First-principles data

At the PBEsol+D3(BJ) level, wurtzite gallium nitride [P63mc] (+0.5% biaxial strain in the (0001) plane) shows a theoretical direct band gap of 1.936 eV. Experimentally, unstrained GaN (2H, P63mc) has a band gap of 3.39 eV (300 K).
According to GW (G0W0@PBE), SrHfMoO6 [F-43m] has a theoretical direct band gap of 2.250 eV.
According to r2SCAN, Al7GaP8 [Pm] (-1% uniaxial strain along [010]) has a theoretical direct band gap of 2.256 eV.
At the PBE0@PBE level, ZrCl4 (zirconium tetrachloride) [P2/c] shows a theoretical direct band gap of 5.955 eV.
At the HSE06@PBE level, LiNbO3 (lithium niobate) [C2/m] shows a theoretical direct band gap of 5.613 eV. Experiment gives LiNbO3 (R3c) a smallest direct gap of 4.3 eV (single crystal, 298 K, direct transition).
According to LDA (VWN), cubic GeTe [Fm-3m] has a theoretical direct band gap of 0.401 eV.
At the HSE03 level, PtZrS4 [P2/m] (+3% uniaxial strain along [010], other dimensions held) shows a theoretical direct band gap of 1.579 eV.
At the HSE06@PBE level, AlBNP [P3m1] (-2% biaxial strain in the (0001) plane) shows a theoretical direct band gap of 2.153 eV.
According to HSE06@PBE, perovskite MgGeO3 [Pnma] has a theoretical direct band gap of 4.686 eV. In experiments on MgGeO3 (Pbca), the optical gap is 5.68 eV (polycrystal, 295 K, diffuse reflectance).
According to PBE0@PBE, Mg4PBr5 [P-62m] (on the lattice of Mg4PCl5) has a theoretical direct band gap of 4.508 eV.
According to HSE06@PBE, 4H-silicon carbide (started as P63mc) has a theoretical direct band gap of 4.422 eV. Experiment gives SiC (cubic, F-43m) a smallest direct gap of 6.0 eV (300 K).
According to GW (G0W0@PBE), CaTiO3 (calcium titanate) [P4mm] (on the lattice of SrTiO3) has a theoretical direct band gap of 4.292 eV. When unstrained CaTiO3 (orthorhombic perovskite, Pnma) is measured, the smallest direct gap is 3.5 eV (Gamma-Gamma, approximate).
At the PBE0 level, ScCu2InO4 [C2/m] shows a theoretical direct band gap of 3.460 eV.
At the PBEsol+U level, Pb2ZrTiO6 (PZT 50/50) [P4mm] shows a theoretical direct band gap of 2.817 eV.
According to PBEsol, a 2D slab of W2S3Se (on the lattice of Ti2S3Se) has a theoretical direct band gap of 1.327 eV.
At the PBE0 level, AlIn4P2Sb3 [Imm2] shows a theoretical direct band gap of 1.194 eV.
According to HSE06@PBE, monoclinic sodium hydroxide [P21/m] (-1.6% uniaxial strain along [001]) has a theoretical direct band gap of 4.636 eV.
According to HSE06@PBE, SiSn [P3m1] has a theoretical direct band gap of 0.615 eV.
At the LDA level, a 2D slab of Sb2SeTe2 (+0.75% biaxial strain in its plane) (remark: doubtful) shows a theoretical direct band gap of 0.959 eV.
According to r2SCAN, natrite (sodium carbonate) (+1.2% biaxial strain in the (100) plane) has a theoretical direct band gap of 4.497 eV.
At the PBE level, Li3N (lithium nitride) [P6/mmm] (+2% biaxial strain in the (0001) plane, other dimensions held) shows a theoretical direct band gap of 1.220 eV.
According to HSE06, La4N2O3 [Pnnm] has a theoretical direct band gap of 3.303 eV.
According to HSE06, Li2ScSbS4 [C2/m] has a theoretical direct band gap of 2.210 eV.
At the r2SCAN level, PbMgO2 [P4/nmm] shows a theoretical direct band gap of 2.262 eV.
According to PBE0@PBE, PdNaPSe4 [I4/mcm] has a theoretical direct band gap of 2.787 eV.
According to HSE06@PBE, GeSi2O6 [C222] (+1.6% uniaxial strain along [001], other dimensions held) has a theoretical direct band gap of 6.273 eV.
According to TASK, AlGaAs2 [P-4m2] (on the lattice of AlGaP2) has a theoretical direct band gap of 2.341 eV.
According to HSE06, SrO [P4/nmm] has a theoretical direct band gap of 4.718 eV. As measured, SrO (NaCl type, Fm-3m) has a smallest direct gap of 5.79 eV (single crystal, 2 K, direct gap at X point).
At the GW (G0W0@PBEsol) level, MoWO4 [P-6m2] (+0.5% uniaxial strain along [1-100]) shows a theoretical direct band gap of 2.046 eV.
According to PBE, Cd4SeTe3 [P-4m2] has a theoretical direct band gap of 0.507 eV.
At the vdW-DF-cx level, Ga8Te3Se3S2 [P3m1] shows a theoretical direct band gap of 0.229 eV.
According to r2SCAN, PbSnCa4O8 [P2/m] (-3% biaxial strain in the (100) plane) has a theoretical direct band gap of 2.703 eV.